Calculated properties

cyanospinel K2Hg(CN)4 by RPBE => cell volume per atom 27 Å^3/atom; vs experimental value: volume 23.61 Å³/atom (diffraction)
NaBrO3 in P2_13 by BEEF-vdW => cell volume per atom 16 Å^3/atom; vs experimental value: volume 15.09 Å³/atom (diffraction)